Simulation summary

crystal & symmetry & case & functional & volume [Å³/atom] & observed \\
\hline
RhGa2In & I-4m2 & - & HSE06 & 17 & - \\
LiInTe2 & P-3m1 & at 2 GPa & LDA & 24 & - \\
In$_2$ScYN$_4$ & I4/mmm, #139 & under an applied pressure of 16 GPa & HSE06 & 12 & - \\
BaMg2Cu2 & I4/mmm & +0.75% uniaxial strain along [001] & LDA & 22 & - \\
Cs2SrCaI6 & Fm-3m & - & PET-MAD-S 1.6 (machine-learned potential) & 50 & - \\
BaSbSi & P$\bar{6}$m2, #187 & - & r2SCAN & 32 & - \\
BaFBr & Pnma & - & r²SCAN+D3(BJ) & 31 & BaFBr (P4/nmm): volume 25.20 Å³/atom (diffraction) \\
VY$_2$AsO$_8$ & I$\bar{4}$m2, #119 & - & LDA & 13 & - \\